Crystal	Space group	Case	Method	Volume [Å³/atom]	experimental value
SnMgO2	P4mm	-	PBE+D3(BJ)	17	-
ZrC	P63mc	-	PET-OMAD-S (machine-learned potential)	15	ZrC (Fm-3m): volume = 12.98 Å³/atom (298 K, diffraction)
ordered Al0.75Ga0.25As	P-43m	under biaxial strain of +3% in the (111) plane	GFN1-xTB (tight binding)	23	-
LiBiO3	R-3c	-	MACE-MPA-0+D3(BJ) (machine-learned potential)	12	-
TiMo	Pm-3m	-	MS2	16	-
ordered In0.5Ga0.5P0.75Sb0.25	Cmm2	ordered variant in Imm2	PET-OMat-S+D3(BJ) (machine-learned potential)	25	-
Sc2AuZnGe2	Pmm2	-	vdW-DF	19	-
InGaAlAs3	Cm	Cm order with 57% unlike pairs	PET-OMAD-S (machine-learned potential)	24	-
GeSi2N4	Imma	under biaxial strain of +0.8% in the (001) plane	GGA-PBEsol	9	-
Hg2SSe	R3m	-	LDA	26	-
NbTi3O8	Cmmm	-	GGA-PBEsol	11	-
Re2Co3B3C2	Imm2	-	GGA-PBE	9	-
KNaNiF4	Fmm2	under biaxial strain of +1% in the (110) plane	GGA-PBE	15	-
Pd	-	-	r²SCAN	15	volume = 14.71 Å³/atom (diffraction)
AuBiZr2O6	P4/mmm	-	GGA-PBEsol	14	-
Cd3Zn5O8	Pm	-	MACE-MPA-0+D3(BJ) (machine-learned potential)	14	-